Computed values

Compound & Symmetry & Functional & Result & lab value \\
\hline
AlB2-type HoB$_{2}$ & - & B3LYP & a-axis length 3.290 Å; cell parameter along the c axis 3.861 Å & a = 3.281, c = 3.811 Å (hexagonal) \\
L21 Ni$_{2}$HfAl & - & vdW-DF3-opt2 & a-axis length 6.050 Å & a = 6.08 Å \\
Co2FeSi & Fm-3m & r2SCAN+D4 & a-axis length 5.585 Å & a = 5.64 Å (Heusler) \\
GdAgGe & P-62m & r²SCAN & a-axis length 7.192 Å; cell parameter along the c axis 4.240 Å & a = 7.154, c = 4.237 Å (single crystal, single-crystal X-ray diffraction) \\
NdTe2 & P4/nmm & r²SCAN & a-axis length 4.521 Å; cell parameter along the c axis 9.140 Å & a = 4.413, c = 9.026 Å (diffraction) \\
rock-salt MgS & - & PBEsol & a-axis length 5.183 Å & a = 5.19 Å (NaCl, 298 K) \\
ThSi2 & P6/mmm & RPBE & a-axis length 4.152 Å; cell parameter along the c axis 4.180 Å & a = 4.136, c = 4.126 Å (AlB2 type, low-temperature form) \\
HfNiSn half-Heusler & - & vdW-DF-cx & a-axis length 6.044 Å & a = 6.083 Å (AgAsMg type, powder) \\
Pt2B & P63/mmc & PBE0 & a-axis length 2.913 Å; cell parameter along the c axis 10.344 Å & - \\
TaCl4 & C2/m & r2SCAN+D4 & a-axis length 11.956 Å; b-axis lattice constant 6.769 Å; cell parameter along the c axis 8.256 Å; unit-cell angle β 131.55 ° & a = 11.898, b = 6.775, c = 8.145 Å (diffraction cell quoted from ICSD 402406, on the paper's own axes) \\
D03 Fe$_{3}$Ga & - & PBE+D3 & a-axis length 5.699 Å & a = 5.812 Å \\
BaAg2SnS4 & I222 & B3LYP & a-axis length 6.939 Å; b-axis lattice constant 7.537 Å; cell parameter along the c axis 8.429 Å & a = 6.854, b = 7.127, c = 8.117 Å (diffraction, on the paper's own axes) \\